Q: What does r2SCAN give for Sr23Hf4OsO32 [Cmmm]?
A: The volume is 17.0 Å³/atom.

Q: What does r2SCAN give for YRh3In2 [P-3m1]?
A: The volume is 17.5 Å³/atom.

Task: estimate the r²SCAN+rVV10 result for Cu3GeTe4 [I-42m].
Answer: volume 25.8 Å³/atom

Task: estimate the r2SCAN result for La3Pd4Al4 [Immm].
Answer: volume 20.7 Å³/atom

Q: What does r²SCAN+U give for Fe2O5Te [P21/c]?
A: The volume is 12.6 Å³/atom.

Q: What does HSE06 give for Mg2SiO4 (magnesium orthosilicate) [R-3]?
A: The volume is 12.5 Å³/atom.
In the lab, Mg2SiO4 (Pnma) shows a volume of 10.37 Å³/atom (298 K, diffraction).

Task: estimate the r2SCAN result for RhZr [Pm-3m].
Answer: volume 17.7 Å³/atom
In the lab, it shows a volume of 17.89 Å³/atom (diffraction).

Q: What does r2SCAN give for Cu2AlSe3 [Cc]?
A: The volume is 21.2 Å³/atom.

Task: estimate the r2SCAN result for Be15VS16 [R3m].
Answer: volume 14.9 Å³/atom

Task: estimate the r2SCAN result for Ag6SnO8S [I41/amd].
Answer: volume 14.6 Å³/atom

Q: What does r²SCAN+rVV10 give for HfTeSe [P3m1]?
A: The volume is 28.1 Å³/atom.

Q: What does r2SCAN give for NdTe3 [Cmcm]?
A: The volume is 32.3 Å³/atom.
When NdTe3 (Ama2) is measured, the volume is 30.64 Å³/atom (diffraction).